Computed values

[HISS] MgHf₃N₄ (space group Pm-3m) (remark: without LO-TO splitting): highest phonon wavenumber at q = 0 (without LO–TO splitting) = 573 1/cm
[r2SCAN] LaIn₂NC₂ (space group P-3m1): lowest q = 0 optical phonon frequency ν_opt (minus sign if imaginary) = -201.4 1/cm
[PBEsol] MgBe₃Se₄ (space group P-43m): ΔH_f = -0.83 eV per atom
[GW (G₀W₀@PBEsol)] ScIn₂AlN₄ (space group R3m), biaxially strained by -1% in the (0001) plane: theoretical energy band gap = 2.54 eV
[PBEsol] Mg4Te3S (space group P-43m): theoretical energy band gap = 1.92 eV
[r2SCAN+SOC] Ra₂SeF₂ (space group I4/mmm): atomic volume = 26.6 Å³ per atom
[r2SCAN+rVV10] V2Nb2CN3 (space group P4mm): ΔH_f = -1.03 eV per atom
[HSE06] Ga2Al3N5 (space group R3m), -3.6% biaxial strain in the (0001) plane, other dimensions held: theoretical energy band gap = 4.12 eV [lab value: Ga2Al3N5 (alloy, P63mc): band gap 5.0 eV (film, 10 K, band-edge photoluminescence peak)]
[r2SCAN] KGaS2 (space group C2/c): average distance from Ga to its 4 nearest neighbors = 2.292 Å
[LDA] PdSe (space group P42/mmc): DOS within ~0.2 eV of E_F = 0.315 states/eV per atom, ⟨v_F⟩ = 2.622 10⁵ m/s
[r2SCAN+SOC] Ba₂CaAu (space group P4/mmm), in the Ba₂SrAu lattice: theoretical energy band gap = 0.00 eV
[B3PW91] HgCu₂SiS₂Se₂ (space group Fmm2): theoretical energy band gap = 1.62 eV
[PBEsol] Au₅In (space group P-62m): calculated density = 17.33 g/cm^3, mean nearest-neighbour distance = 2.913 Å, a = 5.049 Å, lattice parameter c = 4.773 Å, mean bond length between the Au site and its 12 nearest neighbours = 2.917 Å
[r2SCAN] Mg₂CdZn₂S₅ (space group I-4m2), biaxially strained by +1.5% in the (001) plane: ε(0) = 7.9
[LDA] Sc₃Al₂GaN₆ (space group P3m1): theoretical energy band gap = 2.66 eV
[r2SCAN] tetragonal strontium molybdate(VI), +1.5% biaxial (001) strain at constant perpendicular cell length: lowest q = 0 optical phonon frequency ν_opt (minus sign if imaginary) = 99.17 1/cm, mean electronic dielectric constant ε_∞ = 3.390, long-wavelength refractive index n_∞ averaged over polarisation directions = 1.841, birefringence n_∥ − n_⊥ relative to the optic axis = -0.002 [lab value: unstrained SrMoO4 (I41/a): refractive index 1.91 (at 589 nm)]